Calculated properties

Al3NiMg2 (P63/mmc, hexagonal), Ca-for-Mg substitution, doped with 25% calcium by PBEsol+DMFT => maximum dynamically screened moment of a d shell in the paramagnetic state 0.033 μB, largest unscreened (instantaneous) d-shell local moment 0.961 μB
ScZrZn2 (Cmcm) by r2SCAN => heat of formation -0.36 eV atom⁻¹
ordered BaPbHf1.5Zr0.5O6 (P-4m2, tetragonal) by DSH => calculated band gap 5.16 eV
ordered Cd0.5Hg0.25Zn0.25Te (Pm, monoclinic), neutral Hg-on-Te antisite defect (next to 1 Cd, 1 Hg and 2 Zn), 32 atoms per supercell, pure elements as reference by LDA (remark: doubtful: it includes the strain energy of another functional's geometry) => energy of formation 2.27 eV
BaIr2Sn2 (I4/mmm), (101) surface, 12.5 Å film by HSE06 => calculated band gap 0.00 eV
CaBi (P4/mmm), (110) surface, 10.5 Å film by BEEF-vdW => work function φ 3.58 eV
AlInTe3 (R3m, rhombohedral), ultrathin sheet, 1 monolayer by r²SCAN+D3(BJ) => average nearest-neighbor distance 2.823 angstrom, thickness t measured between outermost atomic centres 6.803 angstrom, unit-cell edge length a 4.093 angstrom
beta-ZnP2 (P21/c), Bi substituting for P (site 1 of 4), 1 in 32 by PBEsol => calculated largest gap near EF 0.316 eV, calculated E_gap (HOMO-LUMO) 0.316 eV; vs experiment: undoped ZnP2 (beta, monoclinic, P21/c): band gap = 1.6 eV (exciton optical spectroscopy)
K2LiScCl6 (I4/m), (100) surface, 3.4 Å film by HSE06 => electron affinity χ 3.63 eV
HgAt2 (P42/nmc, tetragonal), Cu-for-Hg substitution, 1/8 substitution by PET-MAD-S 1.6+D3(BJ) (machine-learned potential) => ΔE_sub 0.50 eV
ordered Ta1.6Nb0.4C (P-1, triclinic), Hf-for-Ta substitution (site 1 of 4), 1/16 substitution by r²SCAN+rVV10 => DOS near EF (about ±0.4 eV) 0.272 states/eV per atom
Cu6Zn (R-3), (10-11) surface, 4.2 Å film by r²SCAN+D3(BJ) => DOS near EF (about ±0.2 eV) 0.317 states/eV per atom